Calculated properties

CoVSi (space group F-43m, No. 216), (001) in-plane biaxial strain of +3% / DFT (PBEsol) / volume per atom 13.3 Å³/atom [experiment: unstrained CoVSi (Pnma): volume 12.23 Å³/atom (293 K, diffraction)]
D022 niobium trialuminide, +3.6% uniaxial deformation along [001] / DFT (PBEsol) / lattice parameter along the a axis 3.807 Å / lattice parameter c 8.875 Å / calculated density 4.489 g/cm3 / average nearest-neighbor distance ⟨dNN⟩ 2.692 Å / smallest first-neighbour distance of niobium 2.692 Å / longest Nb bond length in the first coordination shell 2.923 Å [experiment: unstrained NbAl3 (DO22, I4/mmm): density 4.5 g/cm³ (approximate); unstrained NbAl3 (I4/mmm): a = 3.845, c = 8.601 Å (diffraction)]
GeSi3 (space group Cm, No. 8), +0.5% uniaxial deformation along [100] / Tersoff (force field) / volume per atom 20.7 Å³/atom
Co3NiGeSi3 (space group R3), +1.5% shear strain between [11-20] and [1-100] / DFT (PBEsol) / electronic DOS in a window of about ±0.2 eV centered on the Fermi energy 0.392 states/eV per atom / energy difference ΔE with respect to the unstrained lattice 0.852 meV atom⁻¹ / shear stress component 1.642 GPa
Al2GaN3 (space group Cm, No. 8) / DFT (PBE) / conduction-band effective mass 0.27 m₀
AlGaN2 (space group P3m1, No. 156) / DFT (PBE) / theoretical VBM–CBM gap 2.69 eV
AlGaNAs (space group P3m1, No. 156), (0001) in-plane biaxial strain of -1% / DFT (PBEsol) / theoretical VBM–CBM gap 0.00 eV
ThPd (space group Pnma), +0.5% biaxial strain in the (001) plane / DFT (PBEsol) / electronic DOS in a window of about ±0.2 eV centered on the Fermi energy 0.862 states/eV per atom / energy difference ΔE with respect to the unstrained lattice 0.285 meV atom⁻¹ / mean biaxial stress (tension positive) 0.418 GPa
Al2PAs (space group R3m, No. 160), -3.6% biaxial strain parallel to (11-20), zero out-of-plane strain / GW (G0W0 from PBE) / theoretical VBM–CBM gap 1.67 eV
Ba2SrTi3O9 (space group P4/mmm), -3% uniaxial strain along [100] / r2SCAN meta-GGA (remark: doubtful) / direction-averaged hole mass mh (harmonic mean) 1.215 m₀
cubic spinel cadmium chromite / MACE-MPA-0 (machine-learned potential) / volume per atom 11.9 Å³/atom [experiment: volume 11.34 Å³/atom (diffraction)]
Ga2Cu3ScO6 (space group C2/m, No. 12) / PBE+U / theoretical VBM–CBM gap 1.71 eV
Nb3TaC4 (space group C2/m, No. 12), P = 1.5 GPa / revTPSS / theoretical VBM–CBM gap 0.00 eV
HfSnS2Se2, sheet / RPBE (remark: doubtful) / workfunction 5.98 eV
ScAl3O6 (space group Cm) / vdW-DF / theoretical lowest direct bandgap 4.361 eV
In2PAs (space group P-4m2, No. 115) / r2SCAN meta-GGA / K0 63 GPa
VLi2NaO3 (space group P42/mnm, No. 136) / PBE+U / ΔEf -2.02 eV/atom
Cs3As5O9 (space group P31m, No. 157) / DFT (PBEsol) / conduction-band effective mass 0.59 m₀
Ni3Co3FeMn (space group R-3m, No. 166) / SevenNet-0 (machine-learned potential) / volume per atom 11.1 Å³/atom
NiScSb (space group F-43m, No. 216), with the lattice vectors of LuNiSb / r2SCAN meta-GGA / total magnetic moment per atom 0.00 μB per atom
rock-salt vanadium carbide (space group Fm-3m, No. 225) / DFT (PBE) / ΔEf -0.50 eV/atom [experiment: formation enthalpy -101.7 kJ/mol (NaCl type, 298 K)]
Ru2MoNb (space group P4/mmm, No. 123), (100) in-plane biaxial strain of -0.75% / PET-OMAD-S (machine-learned potential) / energy difference ΔE with respect to the unstrained lattice 2.036 meV atom⁻¹ / mean biaxial stress (tension positive) -2.929 GPa
InHF2 (space group P4/mmm, No. 123), (001) in-plane biaxial strain of +3% / DFT (PBEsol) / lowest zone-center optical phonon frequency (negative if imaginary) 95.90 1/cm / average high-frequency dielectric constant 2.886
Cd3S2Se (space group I-4m2) / DFT (PBE) / volume per atom 27.7 Å³/atom